Simulation summary

Calculations on Bi2WO6 [Cmce] with r2SCAN+U yield a magnetic moment per atom of 0.0 Bohr magnetons per atom.
With r2SCAN+rVV10, we obtain for the (001) surface of CaBi2O4 [C2/m] a surface energy per unit area of 0.4 J m⁻².
Calculations on ilmenite MgSnO₃ with G0W0@r2SCAN, before the exciton yield a theoretical QP gap Eg (G₀W₀, no e–h interaction) of 5.33 eV.
Calculations on ScRuSi [P-62m] with r2SCAN, quasi-harmonic to first order yield a r2SCAN-calculated average linear thermal expansivity at T = 300 K of 8.2 10⁻⁶/K, a mean αL (r²SCAN, 300–1000 K) of 9.1 10⁻⁶/K, a mode-averaged Grüneisen parameter at 300 K calculated with the r²SCAN functional of 1.68 and a r2SCAN thermal pressure coefficient at 300 K of 4.00 MPa/K.
With r²SCAN, we obtain for GdFeSi [P4/nmm] a formation energy of -0.5 eV atom⁻¹.
As measured, ZnS (P63mc) has a band gap of 3.83 eV (8H). With HSE, we obtain for 8H-ZnS [P6₃mc, No. 186] a theoretical band-gap energy of 3.4 eV.
With r2SCAN+rVV10, we obtain for ScIn₃S₆ [I4₁/amd, No. 141] a density of 4.13 g/cm3, an energy relative to competing phases of 26 meV atom⁻¹ and an E_coh of 4.17 eV atom⁻¹.
With HSE, we obtain for orthorhombic BaZn₂As₂ a theoretical minimum direct energy gap of 0.76 eV.
In the lab, BaGe2 (I41/amd) shows a volume of 27.76 Å³/atom (diffraction). Calculations on BaGe2 [Pnma] with r2SCANh yield a volume per atom of 31 A^3/atom.
With r²SCAN, we obtain for the (111) surface of BaPd2Sb2 [P4/nmm] a work function of 3.8 eV.
With r²SCAN, we obtain for the (100) facet of SrZnSn₂ [P2₁/m, No. 11] a surface energy per unit area of 0.5 J m⁻².
With r2SCAN+DMFT at 600 K, we obtain for Ni₅(SeO₃)₄Br₂ [P-1, No. 2] a magnetic-ion character at the poorer band edge in DMFT, set to 0 if gapless or if a wide band determines the gap of 47 %.
In experiments on SrO (Fm-3m), the smallest direct gap is 5.79 eV (at X, at an unstated temperature, by optical measurements, on a single crystal) and the density is 5.1 g/cm³ (rock-salt). Calculations on rock-salt SrO [Fm-3m, No. 225] with r2SCANh yield a theoretical minimum direct energy gap of 4.69 eV, a density of 5.03 g/cm3 and an energy relative to competing phases of -834 meV atom⁻¹.
With HSE, we obtain for AlTeI [P2₁/c, No. 14] a theoretical minimum direct energy gap of 3.39 eV.
With r²SCAN, we obtain for P2-type NaCoO₂ a bulk modulus B of 159 GPa.
With AFQMC on cohesion (with the RPA's size correction), we obtain for LiAlSnS₄ [I-4, No. 82] an E_coh (AFQMC) of 4.024 eV atom⁻¹ and a fraction of the cohesive energy due to electron correlation of 37 %.